## B₃As₂Sb (#115)
PET-MAD-S 1.6 (machine-learned potential) results
wavenumber of the lowest-lying optical phonon at the Brillouin zone centre (negative if imaginary): 94.27 1/cm

## Mg3ZrRh4 (P4/mmm)
PBEsol results
C33: 219.3 GPa
C44: 78.35 GPa
isotropic Poisson ratio (VRH): 0.286
polycrystalline longitudinal sound velocity: 5.512 km/s
isotropic aggregate V_S: 3.017 km/s
Θ_D (elastic): 404.2 K

## CuAl₂AsSe₂ (#119)
PBEsol results
remark: doubtful
mean high-frequency relative permittivity: 8.818
orientationally averaged refractive index in the long-wavelength limit: 2.970

## CsAuPbTe2 (Cmme)
HSE06 results
density: 6.251 g cm⁻³
average nearest-neighbor distance: 2.975 Å
unit-cell parameter a: 7.761 Å
b: 16.52 Å
c-axis lattice parameter: 6.567 Å
avg. NN distance at the Pb site (4 neighbors): 3.188 Å

## TiGe (Immm)
r2SCAN results
remark: without LO-TO splitting
highest-frequency Γ mode without LO–TO splitting: 297 1/cm

## barium lanthanum zirconium oxide (BaLaZr₂O₆) (#123)
HSE06 results
formation energy from the elements: -3.3 eV/atom

## MgCdZn4Te6 (P3m1)
r2SCAN+D3(BJ) results
formation energy from the elements: -0.6 eV/atom

## LaCr₂SiGeC (#99)
PBEsol results
theoretical electronic band gap: 0.0 eV

## sodium aluminum gallium selenide (Na₂AlGaSe₄) (#82)
PET-OMAD-S (machine-learned potential) results
average volume per atom: 26 Å³ per atom

## Ni3Sn-type MoRh₃
vdW-DF-C09 results
density of states within about 0.2 eV of the Fermi energy: 0.823 states/eV per atom

## PSF₃ (#31)
PBEsol+D3 results
wavenumber of the lowest-lying optical phonon at the Brillouin zone centre (negative if imaginary): 18.64 1/cm

## ilmenite CdSnO₃ (#148)
PBEsol results
C44: 31.43 GPa
isotropic Poisson ratio (VRH): 0.358
polycrystalline longitudinal sound velocity: 5.375 km/s
isotropic aggregate V_S: 2.530 km/s
Θ_D (elastic): 359.9 K
measured: CdSnO3 (perovskite structure, Pnma): longitudinal speed of sound 6.33 km/s (polycrystal), transverse speed of sound 3.38 km/s (polycrystal)

## D019 Ti₃Sn
PBEsol results
average volume per atom: 17 Å³ per atom

## gold tin antimonide (AuSnSb) (#216)
LDA results
average Fermi velocity: 7.021 10⁵ m/s
Hill shear modulus: 11.10 GPa
Young's modulus (Voigt–Reuss–Hill average): 31.84 GPa
C11: 113.6 GPa
C12: 64.80 GPa
C44: 6.13 GPa

## lutetium niobium vanadium silicide (Lu₄NbV₃Si₄) (#121)
r2SCAN results
remark: doubtful
spin polarization around the Fermi energy: 13.13 %
highest spin magnetic moment among all atomic sites: 0.643 Bohr magnetons

## TiPt₂S₂Se₄ (#156), under an applied pressure of 2 GPa
rVV10 results
average volume per atom: 21 Å³ per atom

## GaAl3N3As (Cm), at 4 GPa
LDA results
theoretical electronic band gap: 0.0 eV

## Zr-In compound Zr₄In₃ (#191)
r2SCAN results
formation energy from the elements: -0.4 eV/atom

## Sc₃Se₂S₂ (#12)
MS-PBEl results
density of states within about 0.2 eV of the Fermi energy: 0.284 states/eV per atom

## Nb-Ti-Mo compound Nb₂TiMo₃ (#35)
PBEsol results
polycrystalline longitudinal sound velocity: 5.842 km/s
isotropic aggregate V_S: 2.871 km/s
Θ_D (elastic): 380.1 K

## Ti-Pd compound TiPd₃ (#139)
r2SCAN+SOC results
density of states within about 0.2 eV of the Fermi energy: 0.469 states/eV per atom
average Fermi velocity: 3.796 10⁵ m/s

## hafnium niobium vanadium carbide (HfNb₂VC₄) (#139)
PBEsol results
C33: 661.4 GPa
C44: 169.2 GPa
isotropic Poisson ratio (VRH): 0.221
polycrystalline longitudinal sound velocity: 8.000 km/s
isotropic aggregate V_S: 4.790 km/s
Θ_D (elastic): 713.8 K

## Ba₂SrLa₃N₃O₃ (#8)
vdW-DF2 results
remark: doubtful
harmonic average of the effective mass of holes over crystal directions: 1.426 mₑ

## B2 MnPd (#221), applied [110]–[001] shear of +3.6%
r2SCAN results
remark: not the ground state; without LO-TO splitting
highest-frequency Γ mode without LO–TO splitting: 220 1/cm

## BeAl₂Te₃Se (#1), +1.5% axial strain in the [100] direction
PBEsol results
wavenumber of the lowest-lying optical phonon at the Brillouin zone centre (negative if imaginary): 72.80 1/cm
mean high-frequency relative permittivity: 7.973
orientationally averaged refractive index in the long-wavelength limit: 2.824

## PbSiGe₂ (#12), +3% axial strain in the [010] direction
PET-OMat-S (machine-learned potential) results
wavenumber of the lowest-lying optical phonon at the Brillouin zone centre (negative if imaginary): 28.82 1/cm

## SrMg2Si2 (I4/mmm)
r2SCAN results
average volume per atom: 23 Å³ per atom

## Ag₂HgSnSTe₃ (#8)
optB86b-vdW results
average volume per atom: 31 Å³ per atom

## Sr₂Mn₂OTe₂F₂ (#139), uniaxial ε_[110] = -1.5%, ε_⊥ = 0
HSE06 results
net magnetic moment μ: 0.0 μ_B/atom

## CdScAsS (#160)
RPA@r2SCAN results
formation energy from the elements: -0.9 eV/atom

## 2H beta-CuCNS
SevenNet-0 (machine-learned potential) results
average volume per atom: 17 Å³ per atom
measured: CuCNS (Pbca): volume 16.53 Å³/atom (diffraction)

## AgInTe2 (I-42m)
DD-r2SCANH results
theoretical electronic band gap: 2.0 eV
measured: AgInTe2 (chalcopyrite, I-42d): band gap 0.96 eV